DFT results

Q: What does PBEsol give for rock-salt HfC (Fm-3m) (+1% biaxial strain in the (001) plane)?
A: The electrical resistivity at 300 K is 14 μΩ·cm.
In the lab, unstrained HfC (Fm-3m) shows a resistivity of 37 μΩ cm (295 K, handbook value).

Q: What does r2SCAN give for D022 titanium trialuminide?
A: The electrical resistivity at 300 K is 10 μΩ·cm.
In experiments on TiAl3 (I4/mmm), the resistivity is 20 μΩ cm (film, approximate value).

Q: What does r2SCAN give for AlB2-type tantalum diboride (uniaxial strain ∥ [11-20]: -1.2%)?
A: The electrical resistivity at 300 K is 12 μΩ·cm.
As measured, unstrained TaB2 (P6/mmm) has a resistivity of 14 μΩ cm (295 K, handbook value).

Q: What does PBEsol give for CaIn2 (#194)?
A: The electrical resistivity at 300 K is 26 μΩ·cm.